Crystal; Symmetry; Case; Functional; Bulk elastic modulus [GPa]; expt.
rhombohedral cesium gold fluoride CsAuF6; R-3; -; r2SCAN; 15; -
Ti4VOs2Cu; P4/mmm; no spin; r2SCAN; 200; -
hexagonal Ni2SiSe; P-6m2; -; PBE; 133; -
trigonal TlMnIO6; P312; -; r2SCAN; 63; -
tetragonal CeCr2Si2N; P4/mmm; -; PBE; 162; -
cubic iron cobalt arsenide FeCo2As; Fm-3m; -; r2SCAN; 167; -
tetragonal gadolinium iridium beryllium silicide Gd2Ir3BeSi4; P-4m2; -; r2SCAN; 165; -
rhombohedral ordered Na0.5Li0.5BO2; R3; -; r2SCAN+rVV10; 56; -
trigonal scandium tantalum copper phosphide Sc2TaCu2P4; P-3m1; -; r2SCAN; 128; -
tetragonal gadolinium zinc silicide GdZnSi; I-4m2; -; r2SCAN; 90; -
triclinic Sr2C3ON4(CO3); P1; -; r2SCAN+rVV10; 71; -
tetragonal manganese nickel palladium arsenide Mn3Ni2PdAs3; I-4m2; -; r2SCAN; 119; -
tetragonal nickel copper beryllium silicide NiCuBeSi; P4/nmm; -; r2SCAN; 185; -
trigonal tantalum molybdenum carbide TaMoC; P31m; -; r2SCAN; 299; -
PtSe; P42/mmc; -; r2SCAN+rVV10; 123; -
orthorhombic rubidium copper iodide RbCu2I3; Cmcm; -; r2SCAN+rVV10; 18; -
tetragonal vanadium chromium phosphide VCr2P; I-4; -; PBE; 224; -
monoclinic thallium barium chloride TlBaCl5; C2/c; -; r2SCAN+rVV10; 26; -
orthorhombic cerium thorium oxide Ce3ThO8; Cmmm; -; r2SCAN; 193; -
LuYOs6B4; P6/mmm; -; r2SCAN; 276; -
hexagonal Ni3Pd3BAs2; P-62m; -; r2SCAN; 180; -
tetragonal SnClF3; P4/nmm; -; r2SCAN+rVV10; 37; -
MgZn2-type ScRe2; -; -; PBE; 225; -
hexagonal MoP; -; -; PBE; 220; bulk modulus = 213 GPa (WC-type hexagonal, powder, 300 K, high-pressure synchrotron XRD)